| crystal | symmetry | functional | estimated Ce³⁺ 5d–4f photoluminescence (PL) energy [eV] |
|---|---|---|---|
| BrGd3O8Si2 | Ima2 | an estimate of Ce³⁺'s light (r2SCAN+U ΔSCF and a learned potential's force constants, scaled to measurement) | 3.26 |
| Sr-gehlenite (Al2O7SiSr2) | Cmm2 | an estimate of Ce³⁺'s light (r2SCAN+U ΔSCF and a learned potential's force constants, scaled to measurement) | 3.53 |
| BaGd2O5Pt | P4/mbm | an estimate of Ce³⁺'s light (PBEsol ΔSCF and a learned potential's force constants, scaled to measurement) | 2.26 |
| B2S6Sr3 | C2/c | an estimate of Ce³⁺'s light (r2SCAN+U ΔSCF and a learned potential's force constants, scaled to measurement) | 2.46 |